First-principles data

compound & symmetry & system & functional & result & observed \\
\hline
rock-salt tin monoselenide & #225 & - & PBEsol & bulk modulus 56 GPa & SnSe (Pnma): bulk modulus 31 GPa (isothermal) \\
Heusler MgNi2In & Fm-3m & - & PBEsol & density of states within about 0.2 eV of the Fermi level 0.588 states/eV per atom; mean Fermi velocity 5.720 10⁵ m/s; shear modulus (Hill average) 44.03 GPa; Young's modulus (Hill average) 117.9 GPa; elastic constant C11 141.3 GPa; elastic constant C12 112.5 GPa & - \\
zinc-blende ZnS & - & +2% axial strain in the [110] direction & PBEsol & mean electron mass 0.17 electron masses & unstrained ZnS (cubic, F-43m): electron mass 0.34 m_e \\
Mg$_{3}$Lu$_{2}$Sc & #164 & - & PET-OMAD-S (machine-learned potential) & energy of formation -0.01 eV per atom & - \\